First-principles data

| Crystal | Symmetry | Case | Functional | Remark | Result | experiment |
|---|---|---|---|---|---|---|
| zirconium orthosilicate | F-43m | - | GGA-PBEsol | - | ε∞ (isotropic average) 2.326; zero-frequency electronic refractive index (directional average) 1.525; optical anisotropy Δn (ne − no) 0.000 | ZrSiO4 (phase not stated): electronic permittivity = 3.8 (from refractive index squared); ZrSiO4 (zircon, I41/amd): refractive index = 1.923 (at 589.3 nm, 293 K), size of the birefringence = 0.059 (high-type zircon) |
| GeSc₂S₄ | I-4m2 | - | GGA-PBE | doubtful | ε∞ (isotropic average) 13.05; zero-frequency electronic refractive index (directional average) 3.613 | - |
| ordered Cd₀.₅Zn₀.₅S | R3m | - | GGA-PBEsol | doubtful | ε∞ (isotropic average) 6.302; zero-frequency electronic refractive index (directional average) 2.510 | - |
| BaSrO2 | R-3m | - | GGA-PBE | - | ε∞ (isotropic average) 4.082 | - |
| ordered Cd₀.₅Zn₀.₅Se₀.₅Te₀.₅ | R3m | - | GGA-PBEsol | doubtful | ε∞ (isotropic average) 8.703; zero-frequency electronic refractive index (directional average) 2.950 | - |
| Sn2S3Se | P3m1 | - | LDA | doubtful | ε∞ (isotropic average) 9.776 | - |
| wurtzite zinc telluride | - | under biaxial strain of +2.4% in the (0001) plane | GGA-PBE | doubtful | ε∞ (isotropic average) 9.005 | unstrained ZnTe (cubic, F-43m): electronic permittivity = 7.3 (300 K) |
| ordered W₀.₅Mo₀.₅SSe | P-6m2 | +2% [1-100] uniaxial strain | PBE+D3(BJ) | doubtful | ε∞ (isotropic average) 13.13 | - |
| RbCaScN2 | P-4m2 | - | GGA-PBE | doubtful | ε∞ (isotropic average) 5.362; zero-frequency electronic refractive index (directional average) 2.316 | - |
| TlAgI₂ | I4/mcm | under biaxial strain of -0.5% in the (001) plane | GGA-PBEsol | doubtful | ε∞ (isotropic average) 7.290; zero-frequency electronic refractive index (directional average) 2.700 | - |
| FeRuS₄ | P2/m | under biaxial strain of +1% in the (010) plane | GGA-PBEsol | doubtful | ε∞ (isotropic average) 19.90; zero-frequency electronic refractive index (directional average) 4.461 | - |
| Li₄PCl | R-3m | - | GGA-PBEsol | doubtful | ε∞ (isotropic average) 4.804; zero-frequency electronic refractive index (directional average) 2.192 | - |
| CsCl-type cesium hydride | Pm-3m | - | PBE+D3(BJ) | - | ε∞ (isotropic average) 3.557 | - |
| ScAlN2 | P4/mmm | +2% biaxial strain in the (110) plane | LDA | doubtful | ε∞ (isotropic average) 9.884 | - |
| rutile GeO2 | P42/mnm | +1.5% biaxial strain in the (001) plane | GGA-PBE | doubtful | ε∞ (isotropic average) 4.627; zero-frequency electronic refractive index (directional average) 2.151 | unstrained GeO2 (P42/mnm): electronic permittivity = 4.1 (in the basal plane); unstrained GeO2 (crystalline, 6-coordinated Ge, P42/mnm): refractive index = 2.016 (at 589 nm, mean over crystal directions if anisotropic) |
| rubidium bromide | Pm-3m | - | LDA | - | ε∞ (isotropic average) 3.169; zero-frequency electronic refractive index (directional average) 1.780; optical anisotropy Δn (ne − no) 0.000 | RbBr (Fm-3m): refractive index = 1.523 (extrapolated to infinite wavelength); RbBr (rock salt, Fm-3m): electronic permittivity = 2.4 |